Calculated properties

## zinc monoselenide, -2.4% uniaxial deformation along [110]
HSE06@PBE results
calculated bandgap energy: 2.3 eV
expt.: unstrained ZnSe (F-43m): band gap 2.6 eV (0 K)

## GeO2 (space group C2)
HSE06@PBE results
calculated bandgap energy: 5.3 eV
expt.: GeO2 (rutile, P42/mnm): band gap 4.68 eV (10 K, optical absorption)

## tetragonal Pt8PI (space group P-4)
HSE06 hybrid DFT results
calculated bandgap energy: 0.0 eV

## cubic caesium iodide (space group Fm-3m), +3% biaxial strain in (001), no Poisson relaxation
PBE+D3(BJ)+SOC results
calculated bandgap energy: 3.6 eV
expt.: unstrained CsI (phase not stated): band gap 6.2 eV (Tl-activated, approximate)

## monoclinic TiPdTe4 (space group P2/m)
HSE03 results
calculated bandgap energy: 0.0 eV

## aurous sulfate, sheet
HSE03 results
calculated bandgap energy: 2.8 eV

## tetragonal Li2Be2GeS (space group P4mm)
GGA-PBE results
calculated bandgap energy: 0.5 eV

## trigonal BeZnSeTe (space group P3m1), (0001) in-plane biaxial strain of +1.5%
PBE0@PBE results
calculated bandgap energy: 2.7 eV

## monoclinic GST225 (space group Cm), (001) in-plane biaxial strain of -3%
GGA-PBEsol results
calculated bandgap energy: 0.0 eV
expt.: unstrained Ge2Sb2Te5 (amorphous): optical gap 0.7 eV (optical absorption)

## monoclinic CoAu2Cu (space group C2/m), external pressure of 3 GPa
GGA-PBE results
calculated bandgap energy: 0.0 eV

## In3GaTe4 (space group I422)
LAK results
remark: doubtful: so small a gap may close between the k-points
calculated bandgap energy: 0.1 eV

## orthorhombic HfNbTi2O8 (space group Cmm2), [100]–[001] shear strain: +3%
r2SCAN+D3(BJ)-ATM results
calculated bandgap energy: 0.0 eV

## Sn4SSe2Te (space group Pmm2)
optB88-vdW results
calculated bandgap energy: 0.0 eV

## monoclinic Ag2CdSiSe4 (space group C2)
HSE06@PBE results
calculated bandgap energy: 1.7 eV

## orthorhombic hafnium pentatelluride (space group Cmcm), (010) in-plane biaxial strain of +1%
PBE+D3(BJ) results
calculated bandgap energy: 0.0 eV
expt.: unstrained HfTe5 (Cmcm): band gap 0.02 eV (single crystal, Arrhenius fit of resistance)

## monoclinic ordered Ba0.5Ca0.5Si2 (space group P2/m), +2% uniaxial deformation along [010]
revTPSS results
calculated bandgap energy: 0.0 eV

## tetragonal magnesium monoxide (space group P4_2/mnm), using the ZnO cell parameters
DFT-LDA results
calculated bandgap energy: 3.6 eV
expt.: unstrained MgO (phase not stated): band gap 7.8 eV (bulk value, approximate)

## orthorhombic silicon(IV) selenide (space group Ibam), -1.2% uniaxial deformation along [001]
r2SCAN+D3(BJ) results
calculated bandgap energy: 2.0 eV
expt.: unstrained SiSe2 (phase not stated): band gap 2.4 eV

## tetragonal Sr3Zr2O7 (space group I4/mmm)
GGA-PBEsol results
calculated bandgap energy: 3.2 eV

## molybdenum(IV) selenide, sheet, using the MoS2 cell parameters
r2SCAN+rVV10+SOC results
calculated bandgap energy: 1.5 eV

## tetragonal Cs2Sn2Cl3Br3 (space group P4mm)
HSE06@PBE results
calculated bandgap energy: 1.1 eV
expt.: CsSnCl1.5Br1.5 (alloy, Pm-3m): band gap 2.26 eV (diffuse reflectance)

## BiSbGa2Te6, sheet
HSE06@PBE results
calculated bandgap energy: 0.9 eV

## tetragonal Ca3ZrOsO7 (space group I4mm)
r2SCAN+rVV10 results
calculated bandgap energy: 0.0 eV

## monoclinic BaPd2As2 (space group C2/m), using the BaNi2As2 cell parameters
GGA-PBEsol results
calculated bandgap energy: 0.0 eV
expt.: unstrained BaPd2As2 (P4/mmm): band gap 0 eV (a metal, no gap)